First-principles data

| Formula | Space group | System | experimental value | Method | Remark | Result |
|---|---|---|---|---|---|---|
| FePt2 | I4/mmm, tetragonal | - | - | DFT-PBE | - | density of electronic states g(E) within roughly 0.2 eV on either side of the Fermi level 0.707 states/eV per atom; mean Fermi velocity ⟨v_F⟩ 5.207 10⁵ m/s; spin polarisation of the electronic states near the Fermi level -31.23 %; highest spin magnetic moment among all atomic sites 3.008 μ_B |
| orthorhombic strontium hafnate | Pnma, orthorhombic | - | - | DFT-PBEsol | - | average volume per atom 13 Å³/atom |
| WMo3N4 | P-3m1, trigonal | biaxially strained by +1.5% in the (0001) plane | - | PET-OMat-S (machine-learned potential) | - | elastic strain energy 9.715 meV/atom; half-trace of the in-plane stress tensor (compression negative) 9.971 GPa |
| MoNbCN | P3m1, trigonal | - | - | DFT-PBE | - | average volume per atom 11 Å³/atom |
| o-lithium manganese(III) oxide | - | biaxially strained by +0.5% in the (010) plane | LiMnO2 (Pmmn): ordered moment = 3.69 μB (for Mn, at 11 K, by neutron diffraction, on a powder) | DFT-PBEsol | - | highest spin magnetic moment among all atomic sites 3.383 μ_B; elastic strain energy 0.310 meV/atom; half-trace of the in-plane stress tensor (compression negative) 1.408 GPa |
| GeSb (germanium antimonide) | Fm-3m, cubic | biaxially strained by +2% in the (001) plane | - | PET-OMAD-S (machine-learned potential) | - | average volume per atom 24 Å³/atom |
| MgCdHgS3 | P3m1, trigonal | - | - | r2SCAN+rVV10 | - | lowest q = 0 optical phonon frequency ν_opt (minus sign if imaginary) 26.23 cm^-1 |
| D022 tantalum trialuminide | I4/mmm, tetragonal | -2% strain applied along the [110] axis | - | EAM (force field) | - | elastic strain energy 3.247 meV/atom; uniaxial stress σ (positive in tension) -3.214 GPa |
| RbInTe2 | I4/mcm, tetragonal | - | - | DFT-PBEsol | - | ε(0) 11 |
| Zn4Te3S | Cm, monoclinic | P1 site ordering, fraction of unlike pairs = 46% | - | LAK | doubtful: it includes the strain energy of another functional's geometry | energy per atom referenced to the Cm atomic arrangement -10.16 meV/atom |
| CdSe | F-43m | on the lattice of CdS | CdSe (F-43m): Young's modulus = 53 GPa (film, on GaSb (211)B substrate, nanoindentation); unstrained CdSe (P63mc): shear modulus = 15.3 GPa | optB88-vdW | - | isotropic shear modulus μ (Hill approximation) 6.27 GPa; Young's modulus E in the Hill approximation 18.37 GPa; stiffness matrix element C11 88.82 GPa; stiffness matrix element C12 83.60 GPa; stiffness matrix element C44 11.13 GPa |
| Sr2PtPd3As4 | Cm, monoclinic | biaxially strained by -1.2% in the (001) plane | - | DFT-PBE | - | calculated E_g 0.0 eV |
| Fe5B2Si | I4/mcm, tetragonal | biaxially strained by -2.4% in the (001) plane, cell otherwise fixed | - | PET-OMat-S (machine-learned potential) | - | elastic strain energy 17.63 meV/atom; half-trace of the in-plane stress tensor (compression negative) -12.75 GPa |
| Cd2Zn2S3Se | P3m1 | - | - | MACE-MPA-0 (machine-learned potential) | - | lowest q = 0 optical phonon frequency ν_opt (minus sign if imaginary) 18.40 cm^-1 |
| MgCuO2 | P4mm, tetragonal | - | - | rev-vdW-DF2 | - | density 3.730 g cm⁻³; mean nearest-neighbour distance 1.966 angstrom; unit-cell parameter a 3.904 angstrom; unit-cell parameter c 10.50 angstrom; ⟨d_NN⟩ (Cu site, 4-fold coordination) 1.971 angstrom |
| VNbC2 | P-6m2, hexagonal | - | - | revPBE | - | density of electronic states g(E) within roughly 0.2 eV on either side of the Fermi level 0.546 states/eV per atom; mean Fermi velocity ⟨v_F⟩ 3.923 10⁵ m/s |
| SiMoN2H4 | Amm2 | - | - | rev-vdW-DF2 | - | hole effective mass (harmonic mean over directions) 0.995 m₀ |
| RhCo | R-3m | +2% uniaxial strain along [1-100] | - | CHGNet 0.3.0 (machine-learned potential) | - | average volume per atom 13 Å³/atom |
| Ag6Cu6Sn3Sb | Pmm2 | - | - | DFT (LDA) | doubtful: it includes the strain energy of another functional's geometry | enthalpy of formation 0.1 eV atom⁻¹ |
| rhombohedral Sb | R-3m | +2% biaxial strain in the (0001) plane, other dimensions held | - | SCAN | - | elastic strain energy 9.781 meV/atom; half-trace of the in-plane stress tensor (compression negative) 2.518 GPa |
| Fe6CoMnNi2 | P4mm, tetragonal | - | - | DFT-PBEsol | doubtful | average volume per atom 11 Å³/atom |
| CuGaBr4 | C2/m | +1% uniaxial strain along [010] | - | PBE+D3(BJ) | - | unit-cell parameter b 3.791 angstrom; unit-cell parameter c 6.457 angstrom; density 5.049 g cm⁻³; mean nearest-neighbour distance 2.551 angstrom; shortest Cu–X distance (X in the first shell) 2.619 angstrom; d_max from Cu to its first coordination shell 2.658 angstrom |
| In (indium) | P6_3/mmc, hexagonal | - | - | DFT-PBE | - | lowest q = 0 optical phonon frequency ν_opt (minus sign if imaginary) 13.67 cm^-1 |
| RuCrCN | P6_3mc, hexagonal | - | - | AM05 | - | average volume per atom 9 Å³/atom |